Q: What does MACE-MPA-0+D3(BJ) (machine-learned potential) give for Sc6UO12 in R-3?
A: The softest optical mode frequency at q = 0 (negative if unstable) is 139.1 cm⁻¹.

Q: What does PET-OMat-S (machine-learned potential) give for Mn2Pt2Ni7 in C2/m?
A: The incompressibility is 175 GPa.

Task: estimate the r2SCAN meta-GGA result for RhAg3Pd2 in P4/mmm.
Answer: density of states N(E) averaged over approximately EF ± 0.2 eV 0.659 states/eV per atom, near-EF spin polarization -43.21 % and largest on-site spin moment 0.974 Bohr magnetons

Q: What does MACE-MPA-0 (machine-learned potential) give for YMn2B2 in I4/mmm?
A: The formation enthalpy is -0.41 eV atom⁻¹.

Task: estimate the r2SCAN meta-GGA result for Pb3Au2Zn2P4 in P-3m1 (+1.2% shear strain between [11-20] and [0001]).
Answer: 589 nm reflectivity 53.20 %, 589 nm refractive index 4.420, optical extinction coefficient at a wavelength of 589 nm 2.898, 193 nm refractive index 1.093 and optical extinction coefficient at a wavelength of 193 nm 2.062

Task: estimate the r2SCAN+D3(BJ) result for C20H8N2S4 in P2_1/c.
Answer: volume per atom 11.5 Å^3/atom
Experimentally, it has a volume of 11.75 Å³/atom (173 K, diffraction).

Task: estimate the WC result for FeTi2S4 in Fd-3m.
Answer: density of states N(E) averaged over approximately EF ± 0.4 eV 0.861 states/eV per atom and largest on-site spin moment 2.415 Bohr magnetons

Q: What does DFT (PBEsol) give for ordered GeSe0.5Te0.5 in Pmn2_1 (remark: doubtful: it includes the strain energy of another functional's geometry)?
A: The formation enthalpy is -0.12 eV atom⁻¹.

Task: estimate the DFT (PBEsol) result for LaInCaTe3 in Cmcm.
Answer: volume per atom 36.1 Å^3/atom

Task: estimate the DFT (PBEsol) result for LaPdSi2 in Cmcm (+0.75% biaxial strain in the (001) plane).
Answer: density of states N(E) averaged over approximately EF ± 0.2 eV 0.414 states/eV per atom, strain energy 1.244 meV/atom and mean in-plane stress σ∥ (positive = tensile) 1.364 GPa

Task: estimate the HSE06 hybrid DFT result for Ru7Rh2Ni in P3m1 (-1.5% biaxial strain in the (0001) plane).
Answer: volume per atom 12.8 Å^3/atom

Task: estimate the HSE06 hybrid DFT result for CdPtSn in F-43m.
Answer: formation enthalpy -0.50 eV atom⁻¹

Task: estimate the DFT (PBEsol) result for Ta2CoZn in P4/mmm.
Answer: density of states N(E) averaged over approximately EF ± 0.2 eV 0.755 states/eV per atom, average Fermi velocity 3.336 10⁵ m/s, Hill shear modulus 80.07 GPa, Young's modulus (Voigt–Reuss–Hill average) 211.4 GPa, C11 326.2 GPa and C12 121.5 GPa

Task: estimate the r2SCAN meta-GGA result for ordered FeI2.5Br0.5 in Cm (remark: doubtful).
Answer: conduction-band effective mass 1.65 m₀

Q: What does DFT (PBEsol) give for ScWN3 in C2/m (on the lattice of YWN3)?
A: The conduction-band effective mass is 0.41 m₀.

Q: What does HSE06 hybrid DFT give for LiNbRhTl in F-43m?
A: The conduction-band effective mass is 2.86 m₀.

Task: estimate the LAK result for SrAl2ZrO6 in R32 (on the lattice of BaAl2ZrO6).
Answer: conduction-band effective mass 1.33 m₀

Q: What does PBEsol+DMFT give for Co2N (dicobalt nitride) in Pbcn?
A: The maximum long-time d-shell magnetic moment in the paramagnetic phase is 0.300 Bohr magnetons, the highest instantaneous on-site magnetic moment of the d electrons is 1.542 Bohr magnetons and the m*/m_band is 1.631.

Q: What does HSE06 hybrid DFT give for Cs2HgSe2 in C2/m?
A: The volume per atom is 45.5 Å^3/atom.
Experimentally, Cs2HgSe2 (Pbam) has a volume of 39.83 Å³/atom (100 K, diffraction).

Q: What does DFT-LDA give for CuAl6Sb2 in P-62m (remark: doubtful: it includes the strain energy of another functional's geometry)?
A: The formation enthalpy is 0.08 eV atom⁻¹.

Task: estimate the HSE06 hybrid DFT result for RuCuAl2 in P4/mmm.
Answer: computed bandgap 0.00 eV

Task: estimate the OFR2 result for Hf2SnS2Se4 in P3m1.
Answer: conduction-band effective mass 0.46 m₀

Task: estimate the r2SCAN meta-GGA result for Lu2S3 (lutetium sulfide) in Fddd.
Answer: onset energy of strong light absorption (abs. coeff. 10/μm) 3.047 eV, 589 nm reflectivity 21.05 %, 589 nm refractive index 2.695, optical extinction coefficient at a wavelength of 589 nm 0.000 and 193 nm refractive index 2.459

Q: What does HSE06+BSE give for Y3ScO6 in R-3 (+3% uniaxial strain along [0001])?
A: The refractive index at λ = 589 nm from the Bethe–Salpeter equation is 2.059.

Q: What does DFT (PBEsol) give for Mo2RhNi in P4/mmm?
A: The incompressibility is 278 GPa.

Q: What does vdW-DF-cx give for Mg2Zn5STe6 in Cm?
A: The computed minimum vertical band gap is 1.290 eV.

Task: estimate the r2SCAN meta-GGA result for CoAl2SO8 in Cmmm (-0.8% biaxial strain in the (001) plane).
Answer: computed bandgap 0.24 eV

Q: What does r2SCAN meta-GGA give for V3BC3 in Imm2?
A: The formation enthalpy is -0.06 eV atom⁻¹.

Task: estimate the vdW-DF2 result for CrMoFe2As4 in Pm.
Answer: magnetization M 0.68 μB/atom

Task: estimate the r2SCAN meta-GGA result for Bi12HfO20 in I23.
Answer: volume per atom 16.4 Å^3/atom

Q: What does PET-MAD-S 1.6 (machine-learned potential) give for rock-salt YSb in Fm-3m?
A: The incompressibility is 59 GPa.
When it is measured, the bulk modulus is 66 GPa (NaCl type).

Q: What does HSE06 hybrid DFT give for YLu2Sc3Pd6 in Immm?
A: The computed bandgap is 0.00 eV.